DFT results

At the PBEsol level, Sm6IrO12 (R-3) (remark: doubtful) shows a maximum spin magnetic moment on a single atom of 4.827 Bohr magnetons.
At the LDA level, Cd4MnSe2Te3 (Imm2) (remark: not the ground state) shows a maximum spin magnetic moment on a single atom of 4.188 Bohr magnetons.
At the HSE06 level, NaFePb2O6 (R3) shows a maximum spin magnetic moment on a single atom of 2.687 Bohr magnetons.
According to HLE17, La2FeAlO6 (I4/m) (+1.5% (001) biaxial strain) (remark: not the ground state) has a maximum spin magnetic moment on a single atom of 4.004 Bohr magnetons.
At the HSE06 level, Co3Nb2O8 (P-1) shows a maximum spin magnetic moment on a single atom of 2.696 Bohr magnetons.
According to HISS, Nd3SnN (Pm-3m) has a maximum spin magnetic moment on a single atom of 3.010 Bohr magnetons.
According to r2SCAN+D3(BJ), CuF3 (copper(III) fluoride) (C2/m) (-2.4% biaxial strain in (001), no Poisson relaxation) has a maximum spin magnetic moment on a single atom of 1.206 Bohr magnetons, an E_strain of 7.202 meV atom⁻¹ and a mean in-plane stress σ∥ (positive = tensile) of -4.166 GPa.
At the r2SCAN level, EuOH (R-3m) (-1.5% (0001) biaxial strain) shows a maximum spin magnetic moment on a single atom of 6.065 Bohr magnetons, an E_strain of 4.553 meV atom⁻¹ and a mean in-plane stress σ∥ (positive = tensile) of -3.699 GPa.
Measurements on NiO (R-3m) find an ordered moment of 2 μB (rhombohedral, for Ni, neutron diffraction). At the PBEsol+SOC level, NiO (nickel oxide) (R-3m) shows a maximum spin magnetic moment on a single atom of 1.260 Bohr magnetons and a maximum magnitude of the site-projected orbital moment of 0.121 Bohr magnetons.
At the HSE12 level, FrRuCl6 (R-3) (remark: not the ground state) shows a maximum spin magnetic moment on a single atom of 2.108 Bohr magnetons.
At the MN15 level, CuSnF6 (P-1) (-4.5% strain along the [010] axis, no transverse cell relaxation) shows a maximum spin magnetic moment on a single atom of 0.857 Bohr magnetons.
According to r2SCAN, Cs2SrMnBr6 (P-3m1) has a maximum spin magnetic moment on a single atom of 4.620 Bohr magnetons.
As measured, unstrained MnTe (NiAs type, P63/mmc) has an ordered moment of 5 μB (for Mn). According to DD-RSH-CAM, MnTe (manganese telluride) (Cmc21) (-1.2% (100) biaxial strain) has a maximum spin magnetic moment on a single atom of 4.624 Bohr magnetons.
At the PBEsol level, Cs2MoOBr5 (I4mm) (-1.5% (001) biaxial strain) shows a maximum spin magnetic moment on a single atom of 0.433 Bohr magnetons, an E_strain of 0.780 meV atom⁻¹ and a mean in-plane stress σ∥ (positive = tensile) of -0.267 GPa.
According to PBEsol, MgMnC2O6 (R-3) (-1.5% (10-10) biaxial strain) has a maximum spin magnetic moment on a single atom of 4.315 Bohr magnetons, an E_strain of 2.673 meV atom⁻¹ and a mean in-plane stress σ∥ (positive = tensile) of -2.999 GPa.
In the lab, Ba2MnTeO6 (Fm-3m) shows an ordered moment of 4.34 μB (for Mn, 2.1 K, neutron powder diffraction). At the TASK level, Ba2MnTeO6 (Fm-3m) (remark: not the ground state) shows a maximum spin magnetic moment on a single atom of 4.533 Bohr magnetons.